DFT results

Crystal & Space group & System & experimental value & Functional & Remark & Result \\
\hline
TlSbSe$_{2}$ & R-3m & - & - & DFT (r2SCAN) & doubtful & lattice constant c 22.75 Å \\
zinc-blende gallium(III) arsenide & F-43m & -1.2% biaxial strain in the (110) plane & - & DFT (r2SCAN) & - & ΔE vs. the undeformed cell 3.490 meV atom⁻¹; avg. in-plane stress (+ = tension) -2.012 GPa \\
InGa$_{2}$Al$_{5}$N$_{8}$ & P-42m & - & - & DFT (LDA) & - & direction-averaged hole mass m$_{h}$ (harmonic mean) 0.553 m_0 \\
Li$_{2}$VSe$_{2}$ & P-4m2 & P-4m2 order with 67% unlike pairs & - & DFT-PBEsol & - & volume per atom 20.5 Å³ per atom \\
K$_{2}$Br$_{3}$ & R-3c & at 8 GPa & - & DFT (r2SCAN) & - & volume per atom 26.2 Å³ per atom \\
hcp copper & - & - & Cu (Fm-3m): bulk modulus 138 GPa (293 K, 99.9% purity) & EAM (force field) & - & bulk modulus B$_{0}$ 143 GPa \\
cubic titanium(IV) sulfide & Fd-3m & - & TiS2 (P-3m1): Debye temperature 234 K (calorimetric, from T^3 term, counting one atom per mole, low-temperature heat capacity) & DFT-PBEsol & - & v$_{L}$ (polycrystal) 5.318 km/s; transverse acoustic velocity v$_{T}$ in polycrystalline form 3.060 km/s; θ$_{D}$ from the mean sound velocity 382.5 K \\
PtAs$_{2}$ (platinum diarsenide) & Pa-3 & - & volume 17.70 Å³/atom (diffraction) & DFT (r2SCAN) & - & volume per atom 18.1 Å³ per atom \\
Al$_{2}$YLuO$_{6}$ & P3m1 & - & - & r²SCAN+rVV10 & - & calculated min. direct gap 3.847 eV \\
Ir$_{3}$NiSi$_{8}$ & R-3m & - & - & PET-OMat-S (machine-learned potential) & - & elastic stiffness c44 39.60 GPa; VRH Poisson's ratio 0.403; v$_{L}$ (polycrystal) 5.212 km/s; transverse acoustic velocity v$_{T}$ in polycrystalline form 2.103 km/s; θ$_{D}$ from the mean sound velocity 286.9 K \\
Mn$_{7}$Co & Im-3m & - & - & PET-OMat-S (machine-learned potential) & - & volume per atom 11.4 Å³ per atom \\
TaVO$_{5}$ & I4mm & - & TaVO5 (Pnma): volume 16.19 Å³/atom (diffraction) & DFT-PBEsol & - & volume per atom 17.0 Å³ per atom \\
ordered Sr$_{0.5}$Ca$_{0.5}$S & P4/mmm & - & - & GLLB-SC & doubtful & electron effective mass m* 0.45 m_0 \\
HfZr$_{2}$TiO$_{8}$ & Pm & +2.4% shear strain between [010] and [100] & - & PET-OMAD-S (machine-learned potential) & - & ΔE vs. the undeformed cell 0.982 meV atom⁻¹; σ$_{shear}$ 1.537 GPa \\
Na3As-type rubidium arsenide & - & -2% biaxial strain in the (0001) plane & - & DFT-PBE & without LO-TO splitting & maximum zone-center phonon frequency (no LO-TO splitting) 102 cm⁻¹ \\
HfZrTi2Si4 & Pm & - & - & DFT-PBEsol & - & volume per atom 15.9 Å³ per atom \\
TeSe & P3$_{2}$21 & +1.6% biaxial strain in the (0001) plane & - & r²SCAN+rVV10 & without LO-TO splitting & maximum zone-center phonon frequency (no LO-TO splitting) 184 cm⁻¹ \\
BC$_{2}$P & P222$_{1}$ & - & - & DFT-PBE & - & calculated min. direct gap 0.777 eV \\
Ti$_{4}$NiP & P4/mcc & +0.75% biaxial strain in the (100) plane & - & DFT-PBEsol & - & lattice constant c 4.922 Å; mass density 5.401 g/cm³; mean nearest-neighbour distance 2.516 Å; shortest Ni–neighbor distance in the first coordination shell 2.461 Å; maximum first-shell Ni–neighbour separation r$_{max}$ 2.560 Å \\
Ru$_{2}$AlNi & P2/m & at 5 GPa & - & DFT (r2SCAN) & - & volume per atom 12.7 Å³ per atom \\
diamond-cubic germanium & - & - & highest zone-centre phonon 300.7 cm⁻¹ (diamond, single crystal, 298 K, Raman scattering) & DFT-PBE & without LO-TO splitting & maximum zone-center phonon frequency (no LO-TO splitting) 270 cm⁻¹ \\
CeY & R-3m & - & - & PET-OMat-S (machine-learned potential) & - & lowest zone-center optical phonon frequency (negative if imaginary) 55.98 cm⁻¹ \\
Tl$_{3}$Cr$_{2}$SbO$_{6}$ & C2/m & - & - & DFT (r2SCAN) & - & net spin moment 0.00 μB/atom \\
MgZnO2 & P-6m2 & - & MgZnO2 (alloy, P63mc): band gap 4.5 eV (film) & DFT-PBEsol & - & calculated min. direct gap 1.935 eV \\
In$_{3}$AlP$_{3}$As & P3m1 & - & - & DFT-PBEsol & without LO-TO splitting & maximum zone-center phonon frequency (no LO-TO splitting) 417 cm⁻¹ \\
Ga$_{2}$AlP$_{3}$ & Cmc2$_{1}$ & +2.4% biaxial strain in the (100) plane, other dimensions held & - & DFT-PBEsol & - & mean nearest-neighbour distance 2.386 Å; shortest Ga–neighbor distance in the first coordination shell 2.383 Å; maximum first-shell Ga–neighbour separation r$_{max}$ 2.415 Å \\
SnS$_{2}$ (tin(IV) sulfide) & P6$_{3}$/mmc & - & - & MACE-MPA-0 (machine-learned potential) & doubtful: it includes the strain energy of another functional's geometry & relative energy vs. the I4/m polymorph 186.8 meV atom⁻¹ \\
InGaSSe & P-6m2 & +1.5% biaxial strain in the (0001) plane & - & PET-OMAD-S+D3(BJ) (machine-learned potential) & - & volume per atom 24.1 Å³ per atom \\
CdZnSiO$_{4}$ & Imma & - & - & DFT-PBEsol & - & volume per atom 10.7 Å³ per atom \\
LaScO$_{3}$ (lanthanum scandate) & R-3c & at 6 GPa & LaScO3 (Pnma) at ambient pressure: volume 13.31 Å³/atom (diffraction) & DFT (LDA) & - & volume per atom 12.3 Å³ per atom \\
AgCuNiAl & F-43m & - & - & DFT (LDA) & - & ΔE$_{f}$ -0.17 eV per atom \\
CuPt-ordered InP$_{0.5}$As$_{0.5}$ & - & - & - & HSEsol & - & calculated min. direct gap 0.757 eV \\